PbI2 (space group P2_1/c); HSE06; theoretical band gap E_g: 2.86 eV [experiment: PbI2 (P-3m1): band gap = 2.3 eV]
TiSn2O4 (space group P21/c); HSE06; theoretical band gap E_g: 2.32 eV [experiment: TiSn2O4 (P42/mbc): optical gap = 1.5 eV (roughly, the onset of the photovoltage, at an unstated temperature, by surface photovoltage spectroscopy, on a powder)]
ZnLi2S2 (space group P3m1), without spin polarization; r2SCAN; theoretical band gap E_g: 2.77 eV
Eu2SiO4 (space group P2_1/m); r2SCAN; crystal density: 6.44 g cm⁻³; cohesive energy per atom: 6.07 eV/atom [experiment: Eu2SiO4 (monoclinic, P21/c): density = 6.67 g/cm³ (single crystal, 293 K)]